Computed values

Q: What does HSE06 give for triclinic RbGaSi2Te6 [P1]?
A: The theoretical band gap E_g is 2.15 eV.

Q: What does vdW-DF3-opt2 give for tetragonal Cl2O [I4_1/amd]?
A: The theoretical band gap E_g is 0.78 eV.

Task: estimate the HSE06 result for tetragonal TaO(PO4) [P4/n].
Answer: theoretical band gap E_g 5.55 eV

In the lab, NaSbTe2 (alloy, Fm-3m) shows a band gap of 0.47 eV.
Q: What does G0W0@HSE06 with spin-orbit coupling give for monoclinic NaSbTe2 [Cc] (start: HSE06)?
A: The theoretical band gap E_g is 1.05 eV.

Task: estimate the HSE06+D3 result for NaZnP [Pnma].
Answer: theoretical band gap E_g 2.00 eV

Task: estimate the r²SCAN+rVV10 result for ferruccite (NaBF4) [Cmcm].
Answer: theoretical band gap E_g 9.15 eV

When Bi2S3 (orthorhombic, Pnma) is measured, the band gap is 1.25 eV.
Q: What does r²SCAN+D4 give for trigonal Bi2S3 [P-3m1]?
A: The theoretical band gap E_g is 1.10 eV.

Q: What does DD-r²SCANH with spin-orbit coupling give for orthorhombic Pb2BrCl3 [Pmn2_1]?
A: The theoretical band gap E_g is 4.45 eV.

Q: What does HSE06 give for KTa4O9F3 [P213]?
A: The theoretical band gap E_g is 5.65 eV.

Task: estimate the HSE06 result for HgScCl4 [P-1].
Answer: theoretical band gap E_g 3.68 eV

Q: What does HSE06 give for monoclinic Li2HgBeF6 [C2]?
A: The theoretical band gap E_g is 5.39 eV.

Measurements on Cd(OH)2 (P-3m1) find a band gap of 4.45 eV (nanostructure, 40 nm, optical absorption).
Q: What does HSE06 give for orthorhombic Cd(OH)2 [Fdd2]?
A: The theoretical band gap E_g is 3.57 eV.

Q: What does r²SCAN give for orthorhombic GaSi2P [Pmn2_1]?
A: The theoretical band gap E_g is 1.11 eV.

Q: What does r²SCAN give for orthorhombic CaTiN2 [Pmmn]?
A: The theoretical band gap E_g is 1.09 eV.

Measurements on NaSb3F10 (P63) find a band gap of 5.0 eV.
Q: What does G0W0 with spin-orbit coupling give for hexagonal NaSb3F10 [P6_3]?
A: The theoretical band gap E_g is 8.18 eV.

Task: estimate the HSE06 result for tetragonal Cs2K8U5O20 [I4/mmm].
Answer: theoretical band gap E_g 3.81 eV

Q: What does HSE06 give for orthorhombic Cu2SO4 [Fddd]?
A: The theoretical band gap E_g is 3.02 eV.

Q: What does r²SCAN+rVV10 give for orthorhombic Lu2HfSe4 [Cmmm]?
A: The theoretical band gap E_g is 0.00 eV.

When NaCl (Fm-3m) is measured, the band gap is 9.0 eV.
Q: What does r²SCAN give for hexagonal NaCl [P6_3/mmc]?
A: The theoretical band gap E_g is 5.46 eV.

Task: estimate the r²SCAN+rVV10 result for TlLaSe2 [P63/mmc].
Answer: theoretical band gap E_g 1.89 eV

Task: estimate the HSE06 result for orthorhombic Ba(SeH)2 [P2_12_12_1].
Answer: theoretical band gap E_g 4.12 eV

In the lab, GaSe (P63/mmc) shows a band gap of 2.0 eV.
Task: estimate the GW (G0W0@r²SCAN) result for 2H β-GaSe (start: r²SCAN).
Answer: theoretical band gap E_g 2.16 eV

Q: What does DD-r²SCANH with spin-orbit coupling give for LuAgS2 [I41md]?
A: The theoretical band gap E_g is 2.22 eV.

When BiSeBr (Pnma) is measured, the optical gap is 1.54 eV (light polarised E perpendicular to c).
Task: estimate the G0W0 with spin-orbit coupling result for BiSeBr [Pnma].
Answer: theoretical band gap E_g 1.73 eV

Task: estimate the r²SCAN+rVV10 result for Hg3SbS4Cl [R3m].
Answer: theoretical band gap E_g 1.90 eV

Q: What does HSE06 give for BiBO3 [R-3c]?
A: The theoretical band gap E_g is 3.72 eV.

Q: What does HSE06 give for tetragonal KTlS2 [I-42d]?
A: The theoretical band gap E_g is 1.93 eV.

Task: estimate the G0W0 with spin-orbit coupling result for PbNb2O6 [P-3].
Answer: theoretical band gap E_g 3.96 eV

Task: estimate the an optimally tuned hybrid with spin-orbit coupling result for tetragonal BaAg2S2 [I4_1/amd].
Answer: theoretical band gap E_g 3.65 eV

As measured, TeO2 (amorphous) has an optical gap of 3.44 eV.
Q: What does HSE06 give for TeO2 [P3121]?
A: The theoretical band gap E_g is 3.73 eV.

Q: What does r²SCAN give for tetragonal Mn2FeP2 [P-4m2]?
A: The theoretical band gap E_g is 0.00 eV.

Experiment gives Ge2Sb2Te5 (amorphous) an optical gap of 0.7 eV (Tauc gap, r = 2, approximate, Tauc plot).
Task: estimate the GW (G0W0@r²SCAN) result for rhombohedral Ge2Sb2Te5 [R-3m] (start: r²SCAN).
Answer: theoretical band gap E_g 0.71 eV